We ran MACE-MPA-0 (machine-learned potential) on wurtzite aluminum antimonide ((11-20) in-plane biaxial strain of +2.4%, no out-of-plane cell relaxation) and found that its energy relative to the unstrained cell is 11.98 meV/atom and its mean in-plane stress, positive in tension is 2.526 GPa.
When MnPSe3 (C2) is calculated with LDA, the largest spin moment on one atom is 2.272 μB. In experiments on MnPSe3 (R-3), the ordered moment is 3.6 μB (for Mn, 1.5 K, neutron powder diffraction).
When CoFe4Ni2Pd (No. 38) (+4.5% biaxial strain parallel to (001)) is calculated with PBEsol, the lattice constant a is 4.322 Å, the lattice constant b is 5.297 Å, the lattice constant c is 8.444 Å, the density is 8.695 g/cm³, the mean distance to the nearest neighbour is 2.465 Å and the shortest distance from Fe to its first shell of neighbours is 2.459 Å.
We ran LAK on 2H-CuO2Sc (No. 194) (under an applied pressure of 3 GPa) and found that its volume is 12.9 Å³/atom. In experiments on CuO2Sc (P63/mmc) at ambient pressure, the volume is 12.78 Å³/atom (11 K, diffraction).
We ran PBEsol on Ga4Sb3P (P-43m) and found that its lowest optical phonon at the zone centre (negative if imaginary) is 55.88 cm⁻¹.
When Co4GaMn2Sn (No. 166) is calculated with MACE-MPA-0 (machine-learned potential), the volume is 12.7 Å³/atom.
When rocksalt cesium chloride is calculated with HSEsol, the calculated smallest direct gap is 6.237 eV. As measured, CsCl (Pm-3m) has a band gap of 8.3 eV.
When O5SeV (No. 62) is calculated with SevenNet-l3i5 (machine-learned potential) (remark: without LO-TO splitting), the highest zone-center phonon is 975 cm-1.
When CNTaZr (No. 123) is calculated with SevenNet-l3i5 (machine-learned potential), the volume is 11.8 Å³/atom.
We ran PBEsol on GeLi8O8Si (No. 38) (+0.8% strain applied along the [010] axis) and found that its electron effective mass is 0.63 m_e.
We ran HSE06 on ordered Sc0.5In0.5N (No. 164) (+2.4% strain applied along the [0001] axis) and found that its calculated band gap is 1.66 eV.
We ran PBE+D3(BJ) on Se6Sn2Ti (No. 12) (-0.5% strain applied along the [010] axis) and found that its density of states within about 0.2 eV of the Fermi level is 0.302 states/eV per atom, its energy relative to the unstrained cell is 0.201 meV/atom and its uniaxial stress, positive in tension is -0.376 GPa.
When S2Se5Sn8Te (No. 6) (using the Ge8S2Se5Te cell parameters) is calculated with rev-vdW-DF2, the density of states within about 0.4 eV of the Fermi level is 0.094 states/eV per atom.
We ran PBEsol on Na3AsS3 (R3c) (remark: without LO-TO splitting) and found that its highest zone-center phonon is 356 cm-1.
When FeCoNi2 (Pmm2) (+1% uniaxial strain along [001]) is calculated with PBE, the lattice constant a is 2.506 Å, the lattice constant b is 3.492 Å, the lattice constant c is 5.127 Å, the density is 8.593 g/cm³, the mean distance to the nearest neighbour is 2.485 Å and the shortest distance from Ni to its first shell of neighbours is 2.470 Å.
When K3Nb2O9Ta (No. 8) (-2% biaxial strain parallel to (100)) is calculated with PBEsol, the electron effective mass is 0.43 m_e.
When O5SnW (No. 6) is calculated with LDA (remark: doubtful: the gap is so narrow that the bands may be inverted), the electron effective mass is 0.41 m_e.
We ran mBJ on lanthanum lutetium oxide (No. 11) (remark: doubtful) and found that its hole mass (harmonic mean over directions) is 2.761 m_e.
When Bi2Fe3O9Sb (No. 12) is calculated with PBE+U, the lattice constant a is 17.94 Å, the lattice constant b is 7.877 Å, the lattice constant c is 5.625 Å and the β of the conventional cell is 108.1 °.
When SSe7TiZr3 (No. 156) is calculated with LDA, the density of states within about 0.4 eV of the Fermi level is 0.223 states/eV per atom.
We ran r2SCAN on Al2BiO6Sc (No. 164) and found that its electron effective mass is 0.46 m_e.
When Ba3S5Sn (No. 140) (+3% biaxial strain parallel to (001)) is calculated with PBEsol, the electron effective mass is 0.66 m_e.
When Cl4CuY (No. 10) is calculated with PBE+D3(BJ) (remark: doubtful), the electron effective mass is 1.34 m_e.
We ran PET-OMAD-S (machine-learned potential) on CN2Ta6 (No. 149) (-1.6% biaxial strain parallel to (10-10)) and found that its energy relative to the unstrained cell is 10.01 meV/atom and its mean in-plane stress, positive in tension is -7.865 GPa.